Calculated properties

| Crystal | Symmetry | Case | measured | Method | Ionization potential (IP) [eV] |
|---|---|---|---|---|---|
| orthorhombic Zn$_{3}$S$_{2}$Se(100) slab | Imm2 | 5.8 Å film | - | GGA-PBEsol | 5.88 |
| NaBiTe2 | R3m | (11-20) surface, 7.9 Å film | - | r²SCAN | 5.14 |
| rhombohedral InCu$_{3}$O$_{2}$(0001) slab | R$\bar{3}$m | 13.0 Å film | - | PBEsol+D3(BJ) | 4.31 |
| anhydrite (CaSO$_{4}$) | Cmcm | (100) slab, 10.5 Å film | - | MS2 | 7.61 |
| BiSI | Pnma | (010) surface, 8.3 Å film | BiSI (Pnma): ionisation energy 6.1 eV (approximate; BiOI contamination observed on sample surface) | r²SCAN | 6.23 |
| beta-Sn$_{3}$N$_{4}$(0001) slab | - | 3.4 Å film | Sn3N4 (Fd-3m): ionisation energy 5.9 eV (film) | RPBE | 5.77 |
| zinc-blende InSb | F-43m | (110) surface, 13.9 Å film | ionisation energy 4.84 eV (single crystal, (110) face, 1x1 surface) | GGA-PBEsol | 4.54 |
| hexagonal Zr$_{2}$N$_{2}$S(11$\bar{2}$0) slab | P6$_{3}$/mmc | 3.6 Å film | - | LDA | 5.56 |